Calculated properties

TaVPt2 (space group P4/mmm)
functional: rev-vdW-DF2
remark: doubtful: it includes the strain energy of another functional's geometry
heat of formation: -0.58 eV/atom

ordered GeSe0.25Te0.75 (space group Pmc2_1), (001) plane strained biaxially by +3%
functional: rev-vdW-DF2
E_strain: 14.55 meV/atom
mean in-plane normal stress in the tension-positive convention: 2.663 GPa

Ta5CoSi2 (space group P-4m2), on the lattice of V5CoSi2
functional: optB86b-vdW
calculated bandgap: 0.00 eV

Y2ZnGeN4 (space group I-42m)
functional: DFT-PBEsol
remark: without LO-TO splitting
ω_max(Γ): 670 1/cm

Ge4RuP4 (space group P1), -1.5% uniaxial strain along [100]
functional: DFT-PBEsol
electron band mass: 0.22 m_0

IrSbP (space group P2_1/c), +1.6% (001) biaxial strain, out-of-plane dimension fixed
functional: DFT-PBEsol
calculated lowest direct band-gap energy E_dir: 0.898 eV

L12 Pt3Zr
functional: DFT-r2SCAN
density of states within about 0.2 eV of the Fermi energy: 0.156 states/eV per atom

SbF3 (space group Ama2)
functional: HSE06+D3
remark: doubtful: two programs disagree under rev-vdW-DF2
unit-cell parameter b: 7.452 Å
lattice constant c: 5.009 Å
measured: a = 7.26, b = 7.46, c = 4.95 Å (diffraction, on the paper's own axes)

Cr4Ta5 (space group I4/mmm)
functional: OFR2
density of states within about 0.2 eV of the Fermi energy: 0.892 states/eV per atom

As2SSe2 (space group R-3m), +2.4% strain along the [11-20] axis, no transverse cell relaxation
functional: HSE06+D3
average nearest-neighbour interatomic distance: 2.603 Å
shortest bond length from Se to its first coordination sphere: 2.580 Å
first-shell Se bond distance (max.): 2.602 Å

ZnNiCo2Lu4 (space group R-3m)
functional: DFT-HSE06
compression modulus: 95 GPa

ScPtCo2 (space group P4/mmm), spins up-up-down-down
functional: DFT-PBEsol
density of states within about 0.4 eV of the Fermi energy: 1.300 states/eV per atom
maximum site-projected spin moment: 1.162 μ_B
energy relative to the state initialized with parallel spins: 23.53 meV per Co atom